Calculated properties

compound; space group; case; functional; result; lab value
Hf₂Zr₈ZnSb₅; I422, No. 97; -; DFT-r2SCAN; "density 8.46 g/cm³; energy above competing phases 3 meV/atom; cohesive energy 5.25 eV/atom; states at Fermi level 0.62 per eV per atom"; -
Sr₄RhSn₁₁O₁₆; P1, No. 1; -; DFT-r2SCAN; formation energy -1.7 eV per atom; -
V₄Ga₂N; I4₁/amd, No. 141; -; r2SCAN+rVV10; bulk modulus 162 GPa; -
Y₃Mg₂CrS₈; R3̄m, No. 166; -; DFT-r2SCAN; "shear modulus 27 GPa; Young's modulus 72 GPa"; -
wolframite-type scandium orthoniobate; -; -; QSGW; calculated band gap 6.6 eV; band gap = 4.8 eV (monoclinic wolframite-type, powder, UV-vis diffuse reflectance)
Rh₇Ir₃; C2/m, No. 12; dilute limit of V doping; DFT-r2SCAN; "heat of solution of V -1.87 eV; heat of solution of V at saturation 0.16 eV; change of volume by one atom of V -0.9 Å³"; -
tetradymite (Bi2Te2S); R-3m; -; r2SCAN+rVV10; "shear modulus 19 GPa; Young's modulus 46 GPa"; -
ZnBeO₂; I4̄2d, No. 122; -; r2SCAN for the defects, against the other code's G0W0 band edges; "p-type doping limit above G0W0's valence-band top 1.12 eV; n-type doping limit below G0W0's conduction-band bottom 0.25 eV"; -
pyrochlore Hg₂Ni₂SF₆; -; -; DFT-r2SCAN; "largest atomic moment 1.73 μB; magnetisation 0.00 T; lead of parallel spins over the best other order -23 meV per magnetic atom"; -
orthorhombic CZSiS; -; -; the study of doping limits (r2SCAN, against HSE06's band edges); "n-type doping limit below the conduction-band bottom 1.50 eV; p-type doping limit above the valence-band top 0.14 eV; higher doping limit 1.50 eV"; -
Ca₂AuSn; P4/mmm, No. 123; -; DFT-r2SCAN; volume 26 Å³ per atom; -
Bi₁₀Te₃; R3̄m, No. 166; -; r2SCAN+D4; volume 36 Å³ per atom; -